DFT-LDA run on Al4PN3 (space group P-43m) finished: average volume per atom = 12.3 Å3/atom
MACE-MPA-0+D3(BJ) (machine-learned potential) run on Sb₂WO₆ (space group Aea2) (remark: doubtful: it relaxed to a cell whose proportions differ from the given one's by over 8%) finished: average volume per atom = 14.2 Å3/atom; vs experiment: Sb2WO6 (P-1): volume = 14.04 Å³/atom (295 K, diffraction)